Ge₃Pb (Cmcm, #63) by LDA → lowest ω_opt(Γ) (< 0 if imaginary) 27.73 cm-1
Ruddlesden-Popper Sr2ZrO4 (I4/mmm), -4.5% biaxial strain in the (001) plane by r2SCAN → calculated bandgap 4.3 eV
CoLiMnO₃ (P-1, #2) by PBE+U → a 5.235 Å, unit-cell edge length b 5.325 Å, unit-cell parameter c 5.337 Å
CdLiO₄V (P4₃22, #95) by PBE+U → average volume per atom 12 Å3/atom
β-Na₃S₄Sb by PBEsol+D3 → average volume per atom 22 Å3/atom; vs measured: Na3S4Sb (P-421c): volume 23.39 Å³/atom (diffraction)
Cr₂OSe (R-3m, #166) by PBEsol → ρ 6.131 g cm⁻³, nearest-neighbor distance averaged over all atoms 2.320 Å, a 3.339 Å, unit-cell parameter c 16.75 Å, mean distance between the chromium site and the 3 closest atoms 2.253 Å
Cd₃S₃SeZn (Pm, #6), [010] axis strained uniaxially by +2.25% by PET-MAD-S 1.6 (machine-learned potential) → average volume per atom 25 Å3/atom
Al₂Ni₃Ti₃ (Pm, #6) by PBEsol → shortest Al nearest-neighbour distance 2.482 Å, d_max from Al to its first coordination shell 3.047 Å
C₅Nb₂Si₃ (R3m, #160) by MACE-MPA-0 (machine-learned potential) → lowest ω_opt(Γ) (< 0 if imaginary) -34.22 cm-1
B2 CoFe by revTPSS → average volume per atom 11 Å3/atom; vs measured: volume 11.66 Å³/atom (diffraction)
AsGa₂Li₂Sn (P3m1, #156) by PET-OMAD-S (machine-learned potential) (remark: without LO-TO splitting) → highest Γ-point phonon frequency 253 cm-1
As₂O₈Pb₃ (C2, #5) by PET-OMAD-S (machine-learned potential) → lowest ω_opt(Γ) (< 0 if imaginary) 51.13 cm-1
Fe3CoPt8 (P2/m) by PBEsol (remark: not the ground state) → net magnetic moment μ 1.2 μB/atom
antifluorite Li2Se (Fm-3m) by HSE06@PBE → calculated minimum direct band gap 4.416 eV
AlBN₂ (P-4m2, #115), under biaxial strain of -1.5% in the (001) plane by GW (G0W0 from PBEsol) → calculated minimum direct band gap 4.645 eV
BaCaSb4O12 (P-31m) by MACE-MPA-0+D3(BJ) (machine-learned potential) → lowest ω_opt(Γ) (< 0 if imaginary) 64.70 cm-1
TiSn2S6 (P-3m1) by HSE06 → calculated minimum direct band gap 1.396 eV
O₃Sc₂ (R-3c, #167) by HSE06 → calculated bandgap 6.0 eV; vs measured: O3Sc2 (Ia-3): band gap 5.7 eV
GeSi3 (R3m) by GW (G0W0 from PBE) → calculated bandgap 1.0 eV
InGaAs2 (P3m1), at 4 GPa by vdW-DF-C09 → average volume per atom 25 Å3/atom
CoCu2Sn (P4/mmm) by PBE → electronic density of states near the Fermi level (within about 0.2 eV) 0.661 states/eV per atom, mean carrier speed at the Fermi energy 3.709 10⁵ m/s, spin polarisation near the Fermi level 9.07 %, max. atomic spin moment m_s 0.347 μ_B
Se₃SrZr (P6₃/mmc, #194), under 2 GPa pressure by RPBE (remark: doubtful) → electronic density of states near the Fermi level (within about 0.2 eV) 0.225 states/eV per atom
PbZnSSe (R3m) by PBEsol → direction-averaged hole mass m_h (harmonic mean) 0.607 m_e
Al₆InO₁₂Y (P1, #1) by PBE → formation energy from the elements -2.8 eV/atom
Cd₂MgS₃ (P6₃mc, #186), under biaxial strain of +1% in the (10-10) plane by LAK → calculated minimum direct band gap 2.389 eV
Cd (R-3m, #166) by LDA (remark: doubtful) → mean carrier speed at the Fermi energy 13.94 10⁵ m/s
ordered In₀.₅Ga₀.₅S (R3m, #160), keeping the InGaSe₂ lattice by HSE06@PBE → calculated minimum direct band gap 1.000 eV
4H-CSi, under 15 GPa pressure by PBE → a 3.031 Å, unit-cell parameter c 9.918 Å, ρ 3.376 g cm⁻³, nearest-neighbor distance averaged over all atoms 1.855 Å, shortest C nearest-neighbour distance 1.854 Å, d_max from C to its first coordination shell 1.864 Å; vs measured: CSi (4H, P63mc) at ambient pressure: a = 3.08 Å (may contain about 1 at% Al, X-ray diffraction), density 3.21 g/cm³
SeTaTe, 2D sheet by PBEsol → electronic density of states near the Fermi level (within about 0.2 eV) 0.937 states/eV per atom
Co₂CuGaO₄ (C2/m, #12), under biaxial strain of +0.8% in the (100) plane by LDA → d_max from Co to its first coordination shell 1.892 Å, strain component in the direction normal to (100) -0.529 %
tetragonal CsO₂ (I4/mmm, #139) by revPBE → average volume per atom 26 Å3/atom; vs measured: volume 24.55 Å³/atom (diffraction)
zinc-blende SiGe (F-43m), -1% biaxial strain in the (001) plane by GFN1-xTB (tight binding) → average volume per atom 23 Å3/atom